Within DFT-PBE, a (10-10)-oriented hexagonal Mg₂PtSi surface [P6₃/mmc, hexagonal] (film 7.4 angstroms in thickness) is found to have a calculated bandgap of 0.00 eV.
Fe3SSe2 [P3m1] was studied in PBE+D3(BJ), where its calculated bandgap equals 0.00 eV.
As measured, bulk FeTe2 (Pnnm) has a band gap of 0.35 eV (electrical transport). The (010) surface of marcasite FeTe2 [Pnnm] (15.4 Å film) was studied in DFT-PBE, where its calculated bandgap equals 0.00 eV.
Within DFT-HSE06, cubic ordered Sc₀.₇₅Al₀.₂₅N [Pm-3m, cubic] is found to have a calculated bandgap of 1.43 eV.